DFT results

formula & space group & case & experiment & theory & remark & result \\
\hline
Mg4Sn3GeAs8 & P1 & - & - & DFT (LDA) & - & calculated minimum vertical band gap 0.521 eV \\
PbMgS2 & P3m1 & at 2 GPa & - & DFT-r2SCAN & - & lattice parameter a 4.013 Å; c lattice constant 7.721 Å; mass density 4.558 g/cc; mean nearest-neighbour distance 2.512 Å; minimum distance from Pb to its nearest neighbors 2.726 Å; longest Pb–neighbour distance in the first coordination sphere 2.726 Å \\
MnHgF2 & C2/m & +3% biaxial strain in the (001) plane, other dimensions held & - & DFT-HSE06 & - & net spin moment 0.00 μB per atom \\
In1 Ni1 Y1 & Pnma, orthorhombic & - & - & DFT (LDA) & - & density of electronic states g(E) within roughly 0.4 eV on either side of the Fermi level 0.648 states/eV per atom \\
36H-SiC & - & +1% biaxial strain parallel to (0001) & unstrained SiC (P3m1): volume 10.33 Å³/atom (diffraction) & Vashishta (force field) & - & atomic volume 10.5 A^3/atom \\
Mo1 Ni7 & P6̄m2, hexagonal & +1% (0001) biaxial strain, out-of-plane dimension fixed & - & HSE12s & - & calculated E_gap 0.00 eV \\
Ga2SiO & I-42d & on the lattice of Al2SiO & - & DFT-r2SCAN & - & mean nearest-neighbour distance 2.094 Å; average Ga-site bond length (2 nearest neighbors) 2.020 Å \\
kesterite-type Cu₂ZnGeTe₄ & - & uniaxial [001] strain of +1% & - & DFT-PBEsol & - & strain energy per atom 0.295 meV/atom; uniaxial stress (tension positive) 0.450 GPa \\
Pb3 S2 Se4 Zn3 & Cm, monoclinic & - & - & DFT-r2SCAN & - & lattice parameter a 15.74 Å; length of lattice vector b 4.085 Å; c lattice constant 10.66 Å; mass density 5.802 g/cc; mean nearest-neighbour distance 2.505 Å; conventional-cell β 90.62 ° \\
C13H11Br2N2Sb & Cm & at 8 GPa & C13H11Br2N2Sb (Cm): a = 7.781, b = 16.546, c = 5.573 Å (single crystal, 120 K, single-crystal X-ray diffraction, on the paper's own axes) & DFT-r2SCAN & - & lattice parameter a 6.913 Å; length of lattice vector b 16.05 Å; c lattice constant 4.932 Å; mass density 2.927 g/cc; mean nearest-neighbour distance 1.265 Å; minimum distance from N to its nearest neighbors 1.328 Å \\
S2 Ta1 Te2 Zr1 & P3m1, trigonal & - & - & r2SCAN+D3(BJ) & - & density of electronic states g(E) within roughly 0.2 eV on either side of the Fermi level 0.546 states/eV per atom \\
β-MoSi₂ & - & uniaxial [0001] strain of +1.5% & - & DFT-HSE06 & - & calculated E_gap 0.59 eV \\
Cs2K4I5Br & Amm2 & +3.6% shear strain between [001] and [010] & - & DFT-PBEsol & - & hole conductivity effective mass (directional harmonic mean) 1.063 m_0; strain energy per atom 0.527 meV/atom; shear stress σs 0.103 GPa \\
Mg2 O6 Sb1 Y1 & R3, rhombohedral & - & - & DFT-HSE06 & - & calculated E_gap 5.36 eV \\
Al8 Ir1 & I4/mmm, tetragonal & at 10 gigapascals & - & LAK & - & density of electronic states g(E) within roughly 0.2 eV on either side of the Fermi level 0.383 states/eV per atom \\
Co3 Si1 Ta2 & P6₃/mmc, hexagonal & - & - & DFT-r2SCAN & - & c33 493.1 GPa; c44 104.4 GPa; polycrystalline Poisson's ratio ν (Hill average) 0.279; longitudinal sound speed in the polycrystalline material 6.005 km s⁻¹; S-wave velocity of the polycrystalline material 3.325 km s⁻¹; Debye temperature from elastic wave velocities 475.4 K \\
Mg2Pt9Ir & P4/mmm & - & - & DFT-PBEsol & - & E_f -0.35 eV per atom \\
Cr2 Hf1 N5 Ti2 & R3̄m, rhombohedral & - & - & PET-OMat-S (machine-learned potential) & not the ground state; without LO-TO splitting & highest Γ-point phonon frequency 566 cm^-1 \\
Al2 La1 O6 Y1 & P4/mmm, tetragonal & - & - & DFT-r2SCAN & doubtful & hole conductivity effective mass (directional harmonic mean) 0.865 m_0 \\
As4 Ga4 In3 Sb3 & R3m, rhombohedral & at 1.5 gigapascals & - & GAM & - & atomic volume 29.4 A^3/atom \\
Ag8 Bi1 Ca2 Sb1 & P4̄m2, tetragonal & - & - & DFT-HSE06 & - & atomic volume 21.6 A^3/atom \\
Mn1 Ni12 Pt3 & P4/mmm, tetragonal & - & - & HISS & - & net spin moment 0.95 μB per atom \\
Al3 Cu5 & P3m1, trigonal & - & - & rVV10 & - & atomic volume 13.6 A^3/atom \\
Al1 In4 N5 & Cm, monoclinic & -0.5% biaxial strain parallel to (001) & - & PET-OMat-S+D3(BJ) (machine-learned potential) & - & atomic volume 14.4 A^3/atom \\